Computed values

When D019 Fe3Ga ((0001) in-plane biaxial strain of -1%) is calculated with PBEsol, the lattice constant a is 5.043 Å, the lattice constant c is 4.136 Å, the density is 8.652 g/cm³, the mean distance to the nearest neighbour is 2.450 Å, the shortest distance from Ga to its first shell of neighbours is 2.522 Å and the longest distance from Ga to its first shell of neighbours is 2.561 Å. We ran vdW-DF-cx on inverse Heusler Mn2CoGe (space group F-43m) (+3.6% uniaxial strain along [110]) (remark: doubtful) and found that its net magnetic moment is 0.74 μB per atom. When unstrained Mn2CoGe (F-43m) is measured, the saturation moment per atom is 0.7475 μB (polycrystal, 5 K, SQUID). When BaMg2P2O8 (space group P-3) (-3% biaxial strain in the (0001) plane) is calculated with SevenNet-0 (machine-learned potential), the volume is 15.3 Å³ per atom. When PtZn8 (space group I4/mmm) is calculated with PBEsol, the density of states within about 0.2 eV of the Fermi level is 0.251 states/eV per atom. We ran HSE03+SOC on AgNbSi2 (space group P4/nmm) and found that its density of states within about 0.2 eV of the Fermi level is 0.168 states/eV per atom, its shear modulus (Hill average) is 75.35 GPa, its Young's modulus (Hill average) is 194.7 GPa, its elastic constant C11 is 244.4 GPa, its elastic constant C12 is 181.9 GPa and its elastic constant C13 is 85.76 GPa. We ran rVV10 on CoO (space group F-43m) (all spins aligned parallel) and found that its net magnetic moment is 1.31 μB per atom. When H2PbSr3 (space group Cmcm) is calculated with HISS, the transverse speed of sound in a polycrystal is 2.060 km/s and the elastic Debye temperature is 224.8 K. We ran HSE06 on Al2O4Zn spinel (space group Fd-3m) (ε_[110] = +0.5%, uniaxial) and found that its calculated smallest direct gap is 5.914 eV, its energy relative to the unstrained cell is 0.177 meV/atom and its uniaxial stress, positive in tension is 1.427 GPa. When Sc4In3N7 (space group I4/mmm) (I4/mmm order with 19% unlike pairs) is calculated with TPSS (remark: doubtful: it includes the strain energy of another functional's geometry), the energy relative to the I4mm order is -17.31 meV/atom. We ran r2SCAN on MoNb10 (space group C2/m) and found that its density of states within about 0.4 eV of the Fermi level is 1.256 states/eV per atom. We ran PBEsol on Co4MoNb (space group C2/m) and found that its bulk modulus is 241 GPa. When CaO4Te (space group I41/a) is calculated with r2SCAN, the bulk modulus is 87 GPa.